Calculated properties

Sr<sub>3</sub>Ag<sub>2</sub> [R-3]
functional: DFT-r2SCAN
bulk elastic modulus: 22 GPa

Ta3O8 [Pmma], (001) surface
functional: DFT-r2SCAN
electron work function: 7.18 eV

SrGe<sub>2</sub>O<sub>5</sub> [Cmce]
functional: HSE06 with spin-orbit coupling where it matters, at 300 K
m*<sub>DOS</sub>,e (HSE06): 0.32 m0

stannite Ag<sub>2</sub>ZnSiS<sub>4</sub>
functional: an optimally tuned hybrid (PBE-based)
tuned short-range Fock exchange fraction α: 28.8 %
spread of the Wannier function used for tuning: 2.06 Å²

BaNd<sub>2</sub>NiO<sub>5</sub> (010) [Immm]
functional: HSE06, as a correction to r2SCAN
remark: about 0.9 eV less on a face of like energy; 4f levels left out
electron affinity χ calculated with HSE06: 2.47 eV
ionization potential from the HSE06 hybrid functional: 5.96 eV

MgSn(BO3)2 [R-3]
functional: DFT-r2SCAN
formation energy per atom: -2.52 eV/atom

Ca<sub>5</sub>VO<sub>6</sub> [C2/m]
functional: r2SCAN+U
formation energy per atom: -3.08 eV/atom

Zn<sub>7</sub>Ni<sub>8</sub>SnO<sub>16</sub> [R-3m]
functional: DFT-HSE06
theoretical density: 6.88 g cm⁻³
formation energy with respect to competing phases: 168 meV per atom

ordered BeSn<sub>0.5</sub>Ge<sub>0.5</sub>P<sub>2</sub> (101) [I-4]
functional: DFT-r2SCAN
surface energy σ: 1.05 J m⁻²

Rh<sub>3</sub>CuAl<sub>2</sub> [P4/mmm]
functional: DFT-r2SCAN
theoretical density: 9.05 g cm⁻³
formation energy with respect to competing phases: 29 meV per atom
cohesion energy: 5.35 eV/atom
density of states at the Fermi level: 0.43 per eV per atom

AlB2-type zirconium diboride [P6/mmm], B self-interstitial
functional: DFT-r2SCAN
remark: with the framework broken
interstitial boron binding energy: -5.37 eV

Sc<sub>2</sub>AgTe (010) [Cmcm]
functional: DFT-r2SCAN
electron work function: 3.81 eV

Pt<sub>5</sub>Zn<sub>6</sub> (100) [Immm]
functional: DFT-r2SCAN
surface energy σ: 1.28 J m⁻²

Hf2In4Ga [P4/mbm], (110) surface
functional: DFT-r2SCAN
surface energy σ: 1.19 J m⁻²

lanthanum silver oxysulfide (LaAgOS) [P4/nmm]
functional: r2SCAN+rVV10
volume: 18.5 Å3/atom
experiment: volume = 18.74 Å³/atom (diffraction)

Ti3SnN2 [P63/mmc], neutral N vacancy
functional: DFT-r2SCAN
change in net magnetic moment per vacancy: 0.00 μB